{"compound": "HfS₃SeZr", "space_group": "Pm", "method": "PET-OMat-S+D3(BJ) (machine-learned potential)", "E_f [eV per atom]": -1.60}
{"compound": "NOSbTh₂", "space_group": "P3m1", "method": "DFT (PBEsol)", "second-order elastic constant C33 [GPa]": 208.3, "second-order elastic constant C44 [GPa]": 82.28, "Poisson's ratio ν_H in the Hill approximation": 0.288, "polycrystalline longitudinal elastic wave velocity v_l [km/s]": 4.573, "v_t (polycrystal) [km/s]": 2.496, "θ_D from elastic constants [K]": 300.6}
{"compound": "ZrTiPt", "space_group": "P4/nmm", "method": "DFT (r2SCAN)", "E_f [eV per atom]": -0.76}
{"compound": "C₂GeHf₄S", "space_group": "P-6m2", "method": "PET-OMat-S (machine-learned potential)", "bulk elastic modulus [GPa]": 157}
{"compound": "KS₂Y", "space_group": "R-3m", "system": "+2% biaxial strain parallel to (11-20), zero out-of-plane strain", "method": "DFT (PBEsol)", "computed bandgap energy [eV]": 2.20, "observed": "KS2Y (R-3m): band gap 4.01 eV (doped, band edge in photoluminescence excitation)"}
{"compound": "Mg₃STe₄Zn₂", "space_group": "Cm", "method": "DFT (r2SCAN)", "volume [Å³ per atom]": 29.3}
{"compound": "C₂Mg", "space_group": "C2/m", "method": "DFT (PBEsol)", "volume [Å³ per atom]": 11.9}
{"compound": "Al₂As₃In₅P₄", "space_group": "R3m", "method": "PET-OMAD-S+D3(BJ) (machine-learned potential)", "remark": "without LO-TO splitting", "maximum zone-center phonon frequency (no LO-TO splitting) [cm^-1]": 442}
{"compound": "BaCaSe₄Sr₂", "space_group": "P2/m", "method": "hybrid DFT (HSE06)", "computed bandgap energy [eV]": 2.97}
{"compound": "AcLuSe₃", "space_group": "Cmcm", "method": "DFT (LDA)", "computed bandgap energy [eV]": 0.52}
{"compound": "GaMnRh₂", "space_group": "Fm-3m", "system": "+1.5% [001] uniaxial strain, lateral dimensions fixed", "method": "PBEsol+DMFT", "largest persistent d-electron local moment in the paramagnet [μB]": 3.910, "largest instantaneous d-shell magnetic moment [μB]": 4.026}
{"compound": "SiC", "space_group": "Imm2", "system": "+1.6% biaxial strain in the (100) plane, other dimensions held", "method": "LC-ωPBE", "computed bandgap energy [eV]": 6.33, "observed": "unstrained SiC (4H, P63mc): band gap 3.2 eV (scanning tunnelling spectroscopy)"}
{"compound": "BrCaI₂K", "space_group": "P1", "system": "+1% (001) biaxial strain", "method": "DFT (PBEsol)", "static dielectric constant": 6.3}
{"compound": "AlInO₆W", "space_group": "P-31c", "system": "+3% biaxial strain parallel to (0001), zero out-of-plane strain", "method": "LC-ωPBE", "remark": "doubtful: the run may have ended in a false, metastable or unconverged electronic or spin state", "computed lowest direct bandgap [eV]": 9.925}
{"compound": "AgCNS", "space_group": "R3m", "method": "B1WC", "computed bandgap energy [eV]": 3.41, "observed": "AgCNS (C2/c): band gap 3.4 eV (powder, nanostructure, diffuse reflectance)"}
{"compound": "CuTi₃Zn₂", "space_group": "P4/mmm", "method": "hybrid DFT (HSE06)", "DOS near E_F (about ±0.2 eV) [states/eV per atom]": 0.476, "spin polarization near the Fermi level [%]": 6.88, "max. atomic spin moment m_s [μB]": 0.827}